First-principles data

Crystal, Symmetry, System, expt., Functional, Remark, Highest zone-center phonon frequency [cm⁻¹]
LaOsSi3, I4mm, -, -, optB88-vdW, without LO-TO splitting, 384
Ti3Rh2Ag, P4/mmm, -, -, MACE-MPA-0 (machine-learned potential), without LO-TO splitting, 258
Na2CdCl2Br2, I4/mmm, -, -, PBEsol, without LO-TO splitting, 267
ZrNbMoN3, P6322, -, -, MACE-MPA-0 (machine-learned potential), without LO-TO splitting, 512
Be4CdS5, I-4m2, -, -, PBEsol, without LO-TO splitting, 634
SrCO3, R3m, -, "SrCO3 (Pnma): highest zone-centre phonon = 1546 cm⁻¹ (298 K, Raman spectroscopy)", PBEsol, without LO-TO splitting, 1428
SiO2, R32, under 5 GPa, SiO2 (P42/mnm) at ambient pressure: highest zone-centre phonon = 966.2 cm⁻¹ (Raman), PBEsol, without LO-TO splitting, 1177
Bi2O2Te, I4/mmm, (110) plane strained biaxially by -1.6%, -, HSE06, without LO-TO splitting, 424